Computed values

LDA gives h-BN (+1% strain applied along the [11-20] axis) a theoretical minimum vertical band gap of 3.363 eV. As measured, BN (hexagonal layered, P63/mmc) has a smallest direct gap of 6.36 eV (film, 300 K, photocurrent excitation spectroscopy).

B3LYP predicts that cubic SrTiO3 (Pm-3m) has a theoretical minimum vertical band gap of 3.910 eV. Measurements on it find a smallest direct gap of 3.75 eV (cubic perovskite).

PBE0 gives RbCsGe2Br6 (Pm) (in the unit cell of CsRbGe2I6) a theoretical minimum vertical band gap of 4.957 eV.

HSE06@PBE predicts that ZrPbO3 (Amm2) (-3% biaxial strain in (001), no Poisson relaxation) has a theoretical minimum vertical band gap of 4.013 eV.

HSE06@PBE predicts that rhombohedral perovskite AlLaO3 (+0.8% strain applied along the [1-100] axis) has a theoretical minimum vertical band gap of 5.468 eV. In the lab, unstrained AlLaO3 (perovskite, R-3c) shows a band gap of 5.6 eV.

WC gives GaSc2N3 (P-3m1) (in the unit cell of Sc2AlN3) a theoretical minimum vertical band gap of 1.877 eV.

PBEsol+U predicts that ordered Zr0.5Ti0.5O2 (P-4m2) has a theoretical minimum vertical band gap of 2.838 eV. As measured, Zr0.5Ti0.5O2 (alloy, Pbcn) has a band gap of 3.65 eV (diffuse reflectance at room temperature).

PBEsol gives YSc2In2N5 (R3m) a theoretical minimum vertical band gap of 1.118 eV.

PBE0@PBE gives Mg3SSe2 (P3m1) (-1.5% strain applied along the [11-20] axis) a theoretical minimum vertical band gap of 4.155 eV.

GW (G₀W₀@PBE) predicts that zinc-blende GaN (F-43m) (+1.2% biaxial strain in the (001) plane) has a theoretical minimum vertical band gap of 2.762 eV. When unstrained GaN (sphalerite, F-43m) is measured, the band gap is 3.27 eV.

GW (G₀W₀@PBE) predicts that zinc-blende AlP (-0.8% strain applied along the [110] axis) has a theoretical minimum vertical band gap of 4.110 eV. As measured, unstrained AlP (zincblende, F-43m) has a smallest direct gap of 3.62 eV (298 K).

HSE06 predicts that HfSiO4 (Cmmm) has a theoretical minimum vertical band gap of 3.463 eV.

PBE gives Hf2CaSrO6 (I-42m) a theoretical minimum vertical band gap of 4.310 eV.

PBE0@PBE gives MgGeN2 (P3m1) a theoretical minimum vertical band gap of 2.154 eV. In the lab, MgGeN2 (Pna21) shows a band gap of 4.28 eV (film, optical transmittance).

HSE06 predicts that AlBN2 (P-6m2) has a theoretical minimum vertical band gap of 3.685 eV.

HSE06@PBE gives LaH2F (P4/mmm) a theoretical minimum vertical band gap of 3.318 eV.